Simulation summary

Q: What does GGA-PBE give for CdHgSeTe (space group R3m) (remark: doubtful: it includes the strain energy of another functional's geometry)?
A: The formation energy per atom is -0.34 eV atom⁻¹.

Q: What does GGA-PBEsol give for HfTiO4 (space group P21/m)?
A: The formation energy per atom is -3.27 eV atom⁻¹.
Experimentally, HfTiO4 (orthorhombic alpha-PbO2 type, disordered, Pbcn) has a formation enthalpy of -2034 kJ/mol (powder, 298 K, oxide-melt solution calorimetry with tabulated oxide enthalpies).

Task: estimate the PET-OMat-S (machine-learned potential) result for SrCaSn (space group Pnma).
Answer: formation energy per atom -0.68 eV atom⁻¹

Q: What does PBE+rVV10L give for SrCaPt6O8 (space group Pm-3) (remark: doubtful: it includes the strain energy of another functional's geometry)?
A: The formation energy per atom is -1.12 eV atom⁻¹.

Task: estimate the r²SCAN+rVV10 result for Pt3Se4Te2 (space group C2/m) (remark: doubtful: it includes the strain energy of another functional's geometry).
Answer: formation energy per atom -0.41 eV atom⁻¹

Task: estimate the r2SCAN meta-GGA result for InGaS3 (space group Cm) (remark: doubtful: it includes the strain energy of another functional's geometry).
Answer: formation energy per atom -0.77 eV atom⁻¹

Task: estimate the BLYP result for ilmenite-type NiTiO3 (remark: not the ground state; doubtful: it includes the strain energy of another functional's geometry).
Answer: formation energy per atom -2.25 eV atom⁻¹
Measurements on it find a formation enthalpy of -1202 kJ/mol (298 K, Kubaschewski's thermochemical tables).

Q: What does MACE-MPA-0 (machine-learned potential) give for Hf2Ta3C5 (space group I4/mmm)?
A: The formation energy per atom is -0.82 eV atom⁻¹.

Task: estimate the GGA-PBE result for InGaO3 (space group Cm).
Answer: formation energy per atom -1.61 eV atom⁻¹

Q: What does MACE-MPA-0 (machine-learned potential) give for 1T-TiSe2 (space group P-3m1) (remark: doubtful: it includes the strain energy of another functional's geometry)?
A: The formation energy per atom is -1.09 eV atom⁻¹.

Task: estimate the GGA-PBEsol result for ScZnAlO4 (space group Imma) (remark: doubtful: it includes the strain energy of another functional's geometry).
Answer: formation energy per atom -2.78 eV atom⁻¹

Q: What does SevenNet-l3i5+D3(BJ) (machine-learned potential) give for Mg2CdHg2S5 (space group I-4m2)?
A: The formation energy per atom is -0.81 eV atom⁻¹.